Computed values

compound  space group  case  experiment  functional  remark  atomic volume [Å^3/atom]
Mg4As2S  P4/mmm  -  -  DFT-PBEsol  -  21.6
Sr2TiMnO6  P4/mmm  +1.2% uniaxial strain along [110]  -  DFT-PBEsol  not the ground state  11.4
ordered GaTe0.25Se0.75  P3m1  -3% (0001) biaxial strain  -  RPBE+D3  -  25.8
LaSiGeTaO8  I-4m2  -0.75% (100) biaxial strain  -  DFT-PBE  -  12.5
Cr3P2O8  P21/c  -  -  PBE+U  -  12.4
demicheleite-(Cl) (BiSCl)  Pnma  +1% biaxial strain in the (001) plane  unstrained BiSCl (Pnma): volume 25.33 Å³/atom (diffraction)  PBE+D3(BJ)  -  25.4
CdHgZnTe3  Imm2  -3% biaxial strain in the (001) plane  -  DFT-r2SCAN  -  32.2
SnWO5  I4mm  -  -  CHGNet 0.3.0 (machine-learned potential)  -  19.1
Ag5CuSn2  Pmm2  -3% (001) biaxial strain  -  DFT-PBEsol  -  17.2
HfZrSnS6  P3m1  -  -  PBE+D3(BJ)  -  21.9
Ag3AuCu2Sn2  Amm2  -1.5% (001) biaxial strain  -  PET-OMat-S (machine-learned potential)  -  17.8
Ge9C  Cm  -  -  PET-OMAD-S (machine-learned potential)  -  20.1
Hf5CN4  I4/mmm  -3% uniaxial strain along [110]  -  DFT-PBE  -  11.6
ordered Ge0.1Si0.9  Cm  uniaxially strained by +1% along [010]  -  PET-MAD-S 1.6 (machine-learned potential)  -  20.5
TlVP2Br2  P-6m2  -  -  PBE+D3(BJ)  -  23.0
cubic KTaO3  -  +2.4% (111) biaxial strain  unstrained KTaO3 (Pm-3m): volume 12.69 Å³/atom (298 K, diffraction)  MACE-MPA-0 (machine-learned potential)  -  13.5